Q: What does HSE give for a Bi atom occupying a Pt lattice site in cubic lithium hexahydridoplatinate(IV) (Li<sub>2</sub>PtH<sub>6</sub>) [Fm-3m] (1 in 8)?
A: The calculated maximum gap around the Fermi energy is 1.580 eV and the calculated HOMO-LUMO gap is 0.000 eV.

Task: estimate the DD-PBE0 result for a neutral Mn interstitial in ZnMn3O7 [R-3] (44-atom cell) (remark: not the ground state).
Answer: calculated maximum gap around the Fermi energy 1.449 eV, calculated HOMO-LUMO gap 0.016 eV, total spin magnetic moment of the cell 39 μB and max. atomic spin moment m<sub>s</sub> 4.232 μB

Q: What does evGW0@r2SCAN give for a neutral vacancy on the Te sublattice (site 3 of 6) in triclinic Cd<sub>4</sub>Hg<sub>3</sub>SeTe<sub>6</sub> [P1] (28-atom cell)?
A: The calculated maximum gap around the Fermi energy is 1.318 eV and the calculated HOMO-LUMO gap is 1.318 eV.

Q: What does r2SCANh give for Y3RuO7 [C2221] (remark: not the ground state)?
A: The calculated maximum gap around the Fermi energy is 1.925 eV, the calculated HOMO-LUMO gap is 1.925 eV and the max. atomic spin moment m<sub>s</sub> is 1.848 μB.

Task: estimate the r²SCAN result for Ag substituting for Zn in HgZnSe2 [I-42d] (1 in 8).
Answer: calculated maximum gap around the Fermi energy 0.307 eV and calculated HOMO-LUMO gap 0.000 eV

Task: estimate the GGA-PBEsol result for a Te atom occupying a P lattice site in trigonal Cd<sub>2</sub>P<sub>2</sub>Ra [P-3m1] (1 in 12).
Answer: calculated maximum gap around the Fermi energy 0.503 eV and calculated HOMO-LUMO gap 0.000 eV

Q: What does rVV10 give for a neutral vacancy on the Te sublattice (site 5 of 5) in monoclinic Bi<sub>3</sub>SSbTe<sub>5</sub> [Cm] (30-atom cell)?
A: The calculated maximum gap around the Fermi energy is 0.355 eV and the calculated HOMO-LUMO gap is 0.355 eV.

In the lab, ZnS0.4Se0.6 (alloy, F-43m) shows a band gap of 2.83 eV (film, optical transmittance).
Task: estimate the DD-RSH-CAM result for a Fe atom occupying a Zn lattice site (site 3 of 3) in monoclinic S<sub>2</sub>Se<sub>3</sub>Zn<sub>5</sub> [Cm] (1 in 15).
Answer: calculated maximum gap around the Fermi energy 3.173 eV, calculated HOMO-LUMO gap 3.173 eV, total spin magnetic moment of the cell 4 μB and max. atomic spin moment m<sub>s</sub> 3.686 μB

Task: estimate the HSE result for trigonal AlF<sub>9</sub>V<sub>2</sub> [P-3m1] (remark: doubtful).
Answer: calculated maximum gap around the Fermi energy 2.920 eV

Task: estimate the r²SCAN result for a Li atom occupying a Be lattice site in trigonal Be<sub>2</sub>F<sub>8</sub>NaRb<sub>3</sub> [P-3m1] (25% Li).
Answer: calculated maximum gap around the Fermi energy 7.470 eV and calculated HOMO-LUMO gap 0.000 eV

Q: What does HSE06+D3(BJ) give for a neutral Ge interstitial in Ge3SiC4 [P-6m2] (32-atom cell) (remark: doubtful: the moment doesn't fit the electron count, so bands are partly filled on this k-mesh)?
A: The calculated maximum gap around the Fermi energy is 0.365 eV, the calculated HOMO-LUMO gap is 0.000 eV, the total spin magnetic moment of the cell is 1 μB and the max. atomic spin moment m<sub>s</sub> is 0.259 μB.

Q: What does HSE give for Ag substituting for Na in NaBa3BiO6 [R-3c] (1 in 4)?
A: The calculated maximum gap around the Fermi energy is 2.915 eV and the calculated HOMO-LUMO gap is 2.915 eV.

Task: estimate the TM result for monoclinic Pb<sub>4</sub>Se<sub>5</sub>Sn [C2/m].
Answer: calculated maximum gap around the Fermi energy 0.219 eV and calculated HOMO-LUMO gap 0.219 eV

Q: What does N12-SX give for neutral Ge on the Sn site (2-fold site) in monoclinic Ge<sub>2</sub>SSn<sub>2</sub>Te<sub>3</sub> [Pm] (32-atom cell)?
A: The calculated maximum gap around the Fermi energy is 0.830 eV and the calculated HOMO-LUMO gap is 0.830 eV.

Task: estimate the DD-RSH-CAM result for a S atom occupying an O lattice site (site 2 of 2) in orthorhombic perovskite scandium aluminate (1 in 24).
Answer: calculated maximum gap around the Fermi energy 7.304 eV and calculated HOMO-LUMO gap 7.304 eV

Task: estimate the HSE result for rhombohedral Br<sub>3</sub>CsIn [R-3].
Answer: calculated maximum gap around the Fermi energy 1.463 eV and calculated HOMO-LUMO gap 1.463 eV

Q: What does r²SCAN give for a Cl atom occupying a Te lattice site in kesterite Cu<sub>2</sub>GeTe<sub>4</sub>Zn (1 in 16)?
A: The calculated maximum gap around the Fermi energy is 0.387 eV and the calculated HOMO-LUMO gap is 0.000 eV.

Q: What does HSE give for a sheet of CdI2?
A: The calculated maximum gap around the Fermi energy is 3.500 eV and the calculated HOMO-LUMO gap is 3.500 eV.

Q: What does HSE give for Pb5Sn2Se2Te5 [Cm] (remark: doubtful: the cell may not be fully relaxed)?
A: The calculated maximum gap around the Fermi energy is 0.753 eV and the calculated HOMO-LUMO gap is 0.753 eV.

Task: estimate the HISS result for a vanadium atom occupying a Mo lattice site in rhombohedral CrF<sub>6</sub>Mo [R-3] (1 in 4).
Answer: calculated maximum gap around the Fermi energy 3.693 eV, calculated HOMO-LUMO gap 3.693 eV, total spin magnetic moment of the cell 23 μB and max. atomic spin moment m<sub>s</sub> 2.607 μB

Task: estimate the optPBE-vdW result for PbSn5Te6 [C2/m].
Answer: calculated maximum gap around the Fermi energy 0.252 eV and calculated HOMO-LUMO gap 0.252 eV

Task: estimate the HSE result for a neutral S-on-Se antisite (site 1 of 4) in Ge6SSe4Te [P3m1] (36-atom cell).
Answer: calculated maximum gap around the Fermi energy 0.491 eV and calculated HOMO-LUMO gap 0.491 eV

Q: What does CAM-B3LYP give for dolerophanite (Cu<sub>2</sub>O<sub>5</sub>S) (remark: doubtful)?
A: The calculated maximum gap around the Fermi energy is 6.306 eV.

Task: estimate the BEEF-vdW result for a free-standing 2D crystal of Pt<sub>3</sub>S<sub>2</sub>Se<sub>6</sub>Sn.
Answer: calculated maximum gap around the Fermi energy 1.012 eV and calculated HOMO-LUMO gap 1.012 eV